Computed values

[r2SCAN] Si3C (P-4m2): volume = 14.7 Å³/atom
[CHGNet 0.3.0 (machine-learned potential)] CoNiSi4 (R-3m), +2% biaxial strain in the (10-10) plane: volume = 13.2 Å³/atom
[PBE] Fe3GaBi (R-3m), -1.6% biaxial strain in the (0001) plane: volume = 15.1 Å³/atom
[vdW-DF] Ti3ReTe8 (P-6m2), at p = 0.5 GPa: volume = 30.4 Å³/atom
[PBE] PdTe2 (P-3m1): volume = 26.1 Å³/atom [experiment: volume 23.90 Å³/atom (113 K, diffraction)]
[PET-OMat-S (machine-learned potential)] MgCdZn2O4 (Cm): volume = 13.4 Å³/atom
[vdW-DF-cx] ferroelectric LiNbO3 (R3c), started as R3c: volume = 10.7 Å³/atom [experiment: volume 10.55 Å³/atom (diffraction)]
[PBEsol] LaAs3O8 (Cm): volume = 12.6 Å³/atom
[LDA] Sc2VN3 (P-3m1), ε_[11-20] = +3.6%, uniaxial: volume = 10.0 Å³/atom
[SevenNet-0 (machine-learned potential)] GeHfO4 (P21): volume = 25.6 Å³/atom [experiment: GeHfO4 (I41/a): volume 10.34 Å³/atom (diffraction)]
[CHGNet 0.3.0 (machine-learned potential)] alpha-B, ε_[1-100] = +0.75%, uniaxial: volume = 7.3 Å³/atom [experiment: unstrained B (R-3m): volume 7.32 Å³/atom (diffraction)]
[PBEsol] rock-salt ZrN (Fm-3m): volume = 11.8 Å³/atom [experiment: volume 11.99 Å³/atom (diffraction)]
[PBE] Ta5Al2C3 (R-3m): volume = 13.8 Å³/atom
[PBEsol] CoAgAl2 (P4/mmm): volume = 13.6 Å³/atom
[GFN1-xTB (tight binding)] GaAl2P2As (Imm2): volume = 21.8 Å³/atom
[WC] ordered Sn0.125Si0.875 (R3): volume = 19.3 Å³/atom
[PBE] TaInS2 (P6_3/mmc): volume = 21.6 Å³/atom
[PET-OMat-S (machine-learned potential)] YNi2Ge2 (I4/mmm): volume = 16.2 Å³/atom
[PET-MAD-S 1.6 (machine-learned potential)] BaCdF4 (P4/mmm): volume = 16.1 Å³/atom
[PBE] ZrWCu6 (Pmm2): volume = 13.7 Å³/atom
[PBEsol] ordered Sn0.2Si0.3Ge0.5 (I-4m2), -2.4% (001) biaxial strain: volume = 23.2 Å³/atom
[SevenNet-0+D3(BJ) (machine-learned potential)] HfSi2N4 (Cc): volume = 10.7 Å³/atom
[r2SCAN] Hf2ZrO6 (I4/mmm), at 4 GPa: volume = 10.6 Å³/atom
[WC] LaFeO3 (Pm-3m), at p = 3 GPa: volume = 11.0 Å³/atom [experiment: LaFeO3 (Pnma) at ambient pressure: volume 12.11 Å³/atom (diffraction)]